Formula; Symmetry; Case; experimental value; Functional; Remark; Result
ZrSnSe₃; R3̄, rhombohedral; -; ZrSnSe3 (orthorhombic needle-like phase, Pnma): band gap 1.07 eV (powder, diffuse reflectance); rev-vdW-DF2; -; calculated smallest direct band-gap energy Eg,dir 0.76 eV
PtTe4; P4/nbm; -; -; r2SCAN+D4; -; total magnetic moment per atom 0.00 μB per atom
Ta₃InC₂S₂; R3̄m, rhombohedral; -; -; DFT (r2SCAN); -; total magnetic moment per atom 0.00 μB per atom
Na₃LaMo₄O₁₂; Im3̄, cubic; -; -; DFT (r2SCAN); -; calculated bandgap 0.00 eV
triclinic Mn₄Al₁₁; -; -; -; DFT (r2SCAN); -; "calculated density 4.03 g cm⁻³; energy above the convex hull of competing phases 8 meV per atom; atomisation energy per atom 3.72 eV atom⁻¹; density of states at the Fermi level 0.30 per eV per atom"
BaSiO₃ (barium metasilicate); P6₃/mmc, hexagonal; -; -; DFT (r2SCAN); -; "self-trapping energy of the hole polaron 0.53 eV; depth of the hole polaron level 1.94 eV"
Cu2HgGeTeS3; Cm; -; -; hybrid DFT (HSE06); -; total magnetic moment per atom 0.00 μB per atom
Ca₂MgTaO₅F; Pc, monoclinic; -; -; DFT (r2SCAN); -; formation energy from the elements -3.38 eV atom⁻¹
ordered Sr₂Zr₁.₅Ti₁.₅O₈; C2, monoclinic; -; -; DFT (r2SCAN); -; "calculated density 5.04 g cm⁻³; energy above the convex hull of competing phases 47 meV per atom; atomisation energy per atom 6.72 eV atom⁻¹"
WCrCo₂B₂; Pmn2₁, orthorhombic; (0 1 2) facet; -; DFT (r2SCAN); -; surface formation energy 3.32 J/m²
CsSc₁₅In₁₄Hf₆Se₄₂; R3̄, rhombohedral; -; -; r2SCAN+rVV10; -; formation energy from the elements -1.42 eV atom⁻¹
Mn₅O₄; Cm, monoclinic; (0 1 0) facet; -; DFT (r2SCAN); -; surface formation energy 0.74 J/m²
LaAgSb₂; P4/nmm, tetragonal; (1 0 1) facet; -; r2SCAN+rVV10; -; vacuum work function 4.51 eV
CuPtO₂; Pmmm, orthorhombic; -; -; DFT (r2SCAN); -; volume per atom 11.9 Å^3/atom
YAc₈Sc₇O₂₄; P1̄, triclinic; -; -; DFT (r2SCAN); -; bulk modulus K 155 GPa
TiNbMnFe; F4̄3m, cubic; -; -; DFT (r2SCAN); -; total magnetic moment per atom 0.00 μB per atom
CaPbAl4Si4O16; P-3; -; -; r2SCAN+rVV10; -; formation energy from the elements -3.10 eV atom⁻¹
YSnTe₃; R3m, rhombohedral; (0001) facet; -; DFT (r2SCAN); -; surface formation energy 0.07 J/m²
RbYHf₂O₆; P2₁/c, monoclinic; -; -; hybrid DFT (HSE06); -; calculated bandgap 5.70 eV
Li₂Ti₄Cu₃; I4/mmm, tetragonal; -; -; r2SCAN+rVV10; -; volume per atom 15.2 Å^3/atom
Ga₂HfSe₄; P3m1, trigonal; (011̄6) facet; -; DFT (r2SCAN); may be polar; surface formation energy 0.49 J/m²
LiZrTiTaC₂S₂; R3m, rhombohedral; (011̄8) facet; -; DFT (r2SCAN); -; surface formation energy 0.95 J/m²
PdPt3Pb4; P63/mmc; (10-10) surface; -; DFT (r2SCAN); -; surface formation energy 0.75 J/m²
CsLiUSe3; Cmcm; -; -; hybrid DFT (HSE06); -; calculated smallest direct band-gap energy Eg,dir 2.59 eV